DFT results

LaIrSi [P4/nmm, tetragonal] | PET-OMat-S (machine-learned potential) | volume: 21.7 Å³ per atom; vs lab value: LaIrSi (P213): volume = 21.47 Å³/atom (diffraction)
Ba4NaCuO6 [C2/m, monoclinic] | DFT-HSE06 | shear modulus (Hill average): 34.77 GPa | Young's modulus (Hill average): 90.04 GPa | highest zone-centre vibration of the computed cell: 600.5 cm⁻¹ | Poisson's ratio (Hill average): 0.295 | longitudinal speed of sound in a polycrystal: 4.560 km/s | transverse speed of sound in a polycrystal: 2.459 km/s
Y2PtAu [P4/mmm, tetragonal] | DFT-HSE06 | shear modulus (Hill average): 38.43 GPa | Young's modulus (Hill average): 102.4 GPa | elastic constant C11: 165.8 GPa | elastic constant C12: 67.80 GPa | elastic constant C13: 75.61 GPa | elastic constant C33: 147.8 GPa
Nb2N [P6_3/mmc, hexagonal], at the lattice parameters of Mo2N | HSE12s+SOC | computed band gap: 0.00 eV; vs lab value: unstrained Nb2N (phase not stated): band gap = 0 eV (a metal, no gap)
Sc2InGaO6 [P-3m1, trigonal] | DFT-r2SCAN | volume: 12.2 Å³ per atom
BaAsF [Cmcm] | PET-MAD-S 1.6 (machine-learned potential) | bulk modulus: 45 GPa
TiVAs [P4/nmm, tetragonal] | MACE-MPA-0 (machine-learned potential) | shear modulus (Hill average): 50.29 GPa | Young's modulus (Hill average): 133.3 GPa | elastic constant C11: 209.0 GPa | elastic constant C12: 106.0 GPa | elastic constant C13: 87.34 GPa | elastic constant C33: 174.5 GPa
GaAlB3N5 [R3m] | DFT-HSE06 | computed smallest direct gap: 4.846 eV